DFT results

hybrid DFT (HSE06) gives the (110) surface of ScTiCu4Al2 (I41/amd) (6.4 Å film) a calculated band gap of 0.0 eV.
r²SCAN+SOC gives the (11-20) surface of TaW3N4 (P-6m2) (7.2 Å film) a calculated band gap of 0.0 eV.
hybrid DFT (HSE06) predicts that a (010)-oriented SnPbSSe surface (#8) (6.3 Å thick) has a calculated band gap of 1.1 eV.
DD-PBE0 gives AlAgSTe (#9) a calculated band gap of 2.3 eV.
r²SCAN+rVV10 predicts that the (100) surface of CaNi2P4 (Fddd) (6.4 Å film) has a calculated band gap of 0.0 eV.
HISS+SOC predicts that BiAs$_{3}$Se$_{6}$ (#11) has a calculated band gap of 0.9 eV.
hybrid DFT (HSE06) predicts that a (010)-oriented ZrY$_{5}$N$_{6}$ surface (#12) (5.1 Å thick) has a calculated band gap of 0.0 eV.
HISS gives the (110) surface of Y3Cu4Zn2 (C2/m) (11.6 Å film) a calculated band gap of 0.0 eV.
hybrid DFT (HSE06) predicts that a (010)-oriented In$_{3}$PSb$_{2}$ surface (#8) (6.7 Å thick) has a calculated band gap of 0.8 eV.
TM predicts that BaCuGe3 (I4mm) has a calculated band gap of 0.0 eV.
optB88-vdW gives a (010)-oriented InCu$_{3}$Ag$_{2}$ surface (#8) (7.6 Å thick) a calculated band gap of 0.0 eV.
hybrid DFT (HSE06) predicts that the (010) surface of WSb2S (C2/m) (6.4 Å film) has a calculated band gap of 0.0 eV.
hybrid DFT (HSE06) gives In$_{4}$Ni$_{2}$Mg (#166) a calculated band gap of 0.0 eV.
DFT (PBEsol) gives a (11-20)-oriented Mg$_{2}$SeTe surface (#166) (8.0 Å thick) a calculated band gap of 1.1 eV.
In the lab, PbSe0.5Te0.5 (alloy, Fm-3m) shows a band gap of 0.3 eV (300 K, optical gap). DFT (r2SCAN) gives Pb$_{2}$SeTe (#10) a calculated band gap of 0.7 eV.
DFT (PBEsol) predicts that a (110)-oriented Al$_{5}$Ni$_{3}$PtIr surface (#99) (4.1 Å thick) has a calculated band gap of 0.0 eV.